- AuPdCuSn (I-4m2): rev-vdW-DF2 (remark: doubtful: it relaxed to a cell whose proportions differ from the given one's by over 8%) volume 17.0 Å^3/atom
- cubic Au2S (gold(I) sulfide) (Pn-3m), uniaxial strain ∥ [111]: -0.8%: CHGNet 0.3.0 (machine-learned potential) volume 26.0 Å^3/atom [expt.: unstrained Au2S (Pn-3m): volume 21.09 Å³/atom (diffraction)]
- Sc2Co3Ir (R-3m): SevenNet-l3i5 (machine-learned potential) single-crystal elastic constant C44 37.98 GPa, isotropic Poisson ratio (VRH) 0.366, polycrystalline P-wave velocity 4.975 km/s, transverse sound velocity vt of the polycrystalline aggregate 2.287 km/s, θD from the mean sound velocity 314.5 K
- Mg4AgPt3Sb4 (P-43m): DFT (PBEsol) θD from the mean sound velocity 250.5 K